formula, space group, case, functional, remark, result, expt.
ScSbSe3, R3m, (01-18) surface, r²SCAN+rVV10, -, specific surface energy 0.49 J/m2, -
Ag2GeTe2S, Cmc21, -, HSE06, -, Nv*K* for holes (HSE06) 1.7; smallest principal hole effective mass (HSE06) 0.67 m_e; HSE06-calculated hole mass mh along the highest-mass direction 2.52 m_e; min[E_VB1(k) − E_VB2(k)] for the top two valence bands near the VBM (HSE06) 0.36 eV; assured Nv*K* for holes (HSE06) 1.7; assured hole DOS mass mdh calculated with the HSE06 hybrid functional 1.67 m_e, -
cubic BeWO4, F-43m, (110) surface plane, r²SCAN, -, ionization potential 8.71 eV, -
BiV3O9, C2221, -, r²SCAN, -, cell volume per atom 15.3 A^3/atom, -
orthorhombic YZr36Ni11N12, Pmm2, -, r²SCAN, -, magnetic moment 0.00 μB per atom, -
orthorhombic V3Cu4, Fmmm, -, PBEsol, -, ΔHf 0.02 eV/atom, -
Cu(NO3)2, Pbca, -, r²SCAN+U+rVV10, the magnetic order is undecided, magnetic moment 0.00 μB per atom, -
ScPd4In3, Im-3m, -, r²SCAN, -, ΔHf -0.68 eV/atom, -
AuScO2, R-3m, -, r²SCAN, -, bulk modulus B0 150 GPa, -
Rh2Bi, Fm-3m, -, r²SCAN, -, bulk modulus B0 150 GPa, -
trigonal V3GaSi5, P3_121, (0001) surface plane, r²SCAN, -, specific surface energy 2.15 J/m2, -
ZnAlIO6, P-31c, -, r²SCAN, -, bulk modulus B0 149 GPa, -
tetragonal CuTcO4, I-4, -, HSE06, -, theoretical band gap 1.94 eV, -
rhombohedral Ti6Ir2C5, R-3m, -, r²SCAN, -, ΔHf -0.85 eV/atom, -
Mg2V2O7, P-1, -, HSE06, -, theoretical band gap 4.32 eV, -
rhombohedral Ni(NO3)2, R-3, -, r²SCAN+U+rVV10, -, cell volume per atom 10.7 A^3/atom, Ni(NO3)2 (Pa-3): volume 10.85 Å³/atom (diffraction)